## Cu2Mg13O16 (C2/m)
r2SCAN+U+rVV10 results
bulk elastic modulus: 141 GPa

## CsMg2Rh8Ge2As3 (P4/mmm)
r2SCAN results
bulk elastic modulus: 84 GPa

## Cs5Ga2Al3Te10 (I4/mcm)
r2SCAN+rVV10 results
bulk elastic modulus: 21 GPa

## Ni3Si (Pm-3m)
r2SCAN results
bulk elastic modulus: 241 GPa

## MnFeAl4 (P4/mmm), no spin
r2SCAN results
bulk elastic modulus: 159 GPa

## rock-salt lithium bromide
r2SCAN+rVV10 results
bulk elastic modulus: 30 GPa
measured: bulk modulus = 23.5 GPa (ultrasonic)

## Mg2Ag7Ga3 (P-3m1)
r2SCAN results
bulk elastic modulus: 87 GPa

## W3AlB3 (Cmcm)
r2SCAN results
bulk elastic modulus: 297 GPa

## La3Co4Si2B2Br (P4/mmm)
r2SCAN results
bulk elastic modulus: 84 GPa

## layered Li2MnO3
r2SCAN+rVV10 results
bulk elastic modulus: 131 GPa

## LiAc2I3 (I4/mmm)
r2SCAN results
bulk elastic modulus: 25 GPa

## Ca2LaHf6N9 (P-31m)
r2SCAN results
bulk elastic modulus: 212 GPa

## KTi3Sn2Sb3 (P6/mmm)
r2SCAN+rVV10 results
bulk elastic modulus: 43 GPa

## SbSe2 (C2/m)
r2SCAN+rVV10 results
bulk elastic modulus: 31 GPa

## Cs3Na2SnP3 (Cmce)
r2SCAN+rVV10 results
bulk elastic modulus: 23 GPa

## SrAu2O4 (I4_1/a)
r2SCAN results
bulk elastic modulus: 109 GPa

## Sc3Se3S (I4_132)
r2SCAN results
bulk elastic modulus: 63 GPa

## Mg11Zn4TiS16 (Fmm2)
r2SCAN results
bulk elastic modulus: 82 GPa

## SrDy2Al2O7 (I4/mmm)
r2SCAN results
bulk elastic modulus: 193 GPa
measured: bulk modulus = 188 GPa (polycrystal, sound velocity)

## Yb3LuNiCu3Sn4 (Pmc2_1)
r2SCAN results
bulk elastic modulus: 78 GPa

## LiRh3O6 (Pnnm)
r2SCAN results
bulk elastic modulus: 221 GPa

## LaOI (lanthanum oxide iodide) (P4/nmm)
r2SCAN results
bulk elastic modulus: 23 GPa

## LiCo2Ni2 (P-3m1)
r2SCAN results
bulk elastic modulus: 137 GPa

## nitratine (nitrate of soda) (R-3c)
r2SCAN+rVV10 results
bulk elastic modulus: 36 GPa
measured: bulk modulus = 26.2 GPa